crystal & space group & case & functional & remark & result & expt. \\
\hline
AlGa2P2Sb & Cm & - & DFT (r2SCAN) & - & volume per atom 22.9 A^3/atom & - \\
HfSnO4 & C2/m & - & rVV10 & - & ΔE_f -2.42 eV per atom & - \\
delta-Al3Ni2 & - & shear strain of +2.25% between the [0001] and [11-20] directions & vdW-DF2 & - & average DOS within approximately ±0.2 eV of the Fermi level 0.273 states/eV per atom; E_strain 1.723 meV/atom; shear stress 1.678 GPa & - \\
hexagonal KZnSb & P-6m2 & - & WC & - & volume per atom 31.0 A^3/atom & KZnSb (P63/mmc): volume = 31.24 Å³/atom (diffraction) \\
trigonal NbTaSi2C4 & P3m1 & -2.4% strain along [11-20], no Poisson relaxation & DFT-PBEsol & - & lowest zone-center optical phonon frequency (negative if imaginary) 70.47 1/cm & - \\
ε-indium monoselenide & P-6m2 & - & r2SCAN+D3(BJ) & - & lowest zone-center optical phonon frequency (negative if imaginary) 17.40 1/cm; lattice thermal conductivity (κ_xx + κ_yy + κ_zz)/3 at 300 K 7.740 W m⁻¹ K⁻¹; κ_ph(300 K) perpendicular to the c axis 11.06 W m⁻¹ K⁻¹; c-axis component of the lattice thermal conductivity tensor at 300 K 1.089 W m⁻¹ K⁻¹; mean phonon thermal conductivity κ_ph at 300 K, excluding phonon-isotope scattering 7.897 W m⁻¹ K⁻¹ & InSe (R3m): thermal conductivity = 8.5 W/(m K) (in the basal plane, 295 K, beam-offset time-domain thermoreflectance); InSe (γ, R3m): thermal conductivity = 1.74 W/(m K) (along c) \\
rhombohedral Ge2SeTe & R3m & - & DFT (LDA) & without LO-TO splitting & highest phonon wavenumber at q = 0 (without LO–TO splitting) 213 1/cm & - \\
rhombohedral In5Al3P8 & R3m & - & DFT (r2SCAN) & - & ΔE_f -0.49 eV per atom & - \\
MgAuCuSn & F-43m & on the lattice of MgNiCuSn & DFT (r2SCAN) & - & average nearest-neighbor distance 2.688 Å; ⟨d_NN⟩ (Au site, 8-fold coordination) 2.688 Å & - \\
trigonal Pb4SiGe3 & P3m1 & (10-10) plane strained biaxially by -0.75% & DFT-PBEsol & - & lowest zone-center optical phonon frequency (negative if imaginary) 20.99 1/cm & - \\
monoclinic CdHgS2 & C2 & (010) plane strained biaxially by +1.2% & DFT (r2SCAN) & - & cell parameter a 20.56 Å; unit-cell parameter b 4.038 Å; unit cell dimension c 7.125 Å; crystal density 6.768 g/cm^3; average nearest-neighbor distance 2.442 Å; d_max from S to its first coordination shell 2.785 Å & - \\
CaCd2P2 & P-3m1 & - & hybrid DFT (HSE06) & - & calculated lowest direct band-gap energy E_dir 1.516 eV & band gap = 1.58 eV (powder, photoluminescence) \\